{"formula": "PrZn11", "sg": "I41/amd, no. 141", "xc": "r²SCAN", "V/N [Å3/atom]": 15.6}
{"formula": "Mg5Rh3", "sg": "I4/mmm, no. 139", "xc": "r²SCAN", "density [g/cc]": 5.63, "E_hull (compound itself excluded from the hull) [meV per atom]": 22, "cohesive energy Ec [eV/atom]": 3.53, "DOS(EF) [per eV per atom]": 0.28}
{"formula": "PdThTe2", "sg": "P3m1, no. 156", "xc": "r2SCAN+rVV10", "V/N [Å3/atom]": 32.3}
{"formula": "NpIn3", "sg": "Pm-3m", "experimental value": "ordered moment = 1.5 μB (for Np, 4 K, Mössbauer spectroscopy)", "xc": "r²SCAN", "maximum on-site magnetic moment [Bohr magnetons]": 3.84, "magnetization [T]": 0.00, "abs(P(EF)) [%]": 0.00}
{"formula": "Sr3Ag2In3", "sg": "Cmcm, no. 63", "xc": "r²SCAN", "G [GPa]": 17, "modulus of elasticity [GPa]": 44}
{"formula": "layered perovskite Sr2Nb2O7(010) slab", "sg": "Cmc21, no. 36", "xc": "r²SCAN", "surface energy γ [J m-2]": 0.46}
{"formula": "BeInAlTe4", "sg": "I-4, no. 82", "xc": "G₀W₀@r2SCAN", "computed Eg^QP (G₀W₀) [eV]": 2.12}
{"formula": "Zr9SnO20", "sg": "C2/m, no. 12", "xc": "HSE", "computed band gap with SOC [eV]": 4.88}
{"formula": "La11V4O26", "sg": "P-1, no. 2", "xc": "r²SCAN", "density [g/cc]": 5.43, "E_hull (compound itself excluded from the hull) [meV per atom]": -6, "cohesive energy Ec [eV/atom]": 6.77, "DOS(EF) [per eV per atom]": 0.22}
{"formula": "Li2C2", "sg": "Immm", "xc": "r²SCAN", "magnetic moment [μ_B/atom]": 0.00}
{"formula": "Zn2Sb2O7", "sg": "C2/c, no. 15", "xc": "r²SCAN", "ΔHf [eV/atom]": -1.44}
{"formula": "TiGeSi(041) slab", "sg": "Cmcm, no. 63", "xc": "r²SCAN", "work function φ [eV]": 4.73}
{"formula": "CuGa5O8", "sg": "F-43m, no. 216", "case": "platinum in an interstitial position", "xc": "r²SCAN", "partial atomic volume of a single added Pt atom [Å3]": 23.8, "change in total magnetic moment of the cell on adding one Pt atom [Bohr magnetons]": 0.35}
{"formula": "TlIn2I3", "sg": "Cmcm", "xc": "r2SCAN+rVV10", "V/N [Å3/atom]": 36.8}
{"formula": "rutile TaO2(111) slab", "xc": "r²SCAN", "work function φ [eV]": 3.53}
{"formula": "SrNb8O14", "sg": "Pbam, no. 55", "xc": "r2SCAN, quasi-harmonic to first order", "direction-averaged linear expansion coefficient αL(300 K) computed with the r2SCAN functional [ppm/°C]": 6.5, "average linear thermal expansion coefficient from 300 to 1000 K calculated with r2SCAN [ppm/°C]": 7.6, "average Grüneisen parameter at 300 K (r2SCAN)": 1.35, "r2SCAN thermal pressure coefficient at 300 K [MPa/K]": 3.53}
{"formula": "15R-ZnS", "xc": "r²SCAN", "magnetic moment [μ_B/atom]": 0.00}
{"formula": "LiMgAsO4", "sg": "Pnma, no. 62", "xc": "r2SCAN+rVV10", "incompressibility [GPa]": 91}
{"formula": "Tl2MoO4", "sg": "C2", "xc": "DD-r2SCANH with spin-orbit coupling", "computed bandgap energy [eV]": 4.49}
{"formula": "Ac5Ir2O12", "sg": "C2/m, no. 12", "xc": "r²SCAN", "magnetic moment [μ_B/atom]": 0.00}
{"formula": "ilmenite-type ZnTiO3", "xc": "r2SCAN+U", "G [GPa]": 62, "modulus of elasticity [GPa]": 168}
{"formula": "eta-Mn3N2(001) slab", "xc": "r²SCAN", "adsorption energy of intact H2O (r²SCAN) [eV]": -0.47}
{"formula": "Hf14ZrOsO32", "sg": "P1", "case": "(-311) surface", "xc": "r²SCAN", "surface energy γ [J m-2]": 1.46}
{"formula": "Mg2Cd2TeSe3", "sg": "C2, no. 5", "case": "shells: Se 4p Te 5p", "xc": "PBEsol-1/2 on Se 4p and Te 5p", "minimum direct gap minus fundamental gap from PBEsol-1/2 applied to the Se 4p and Te 5p orbitals [eV]": 0.00}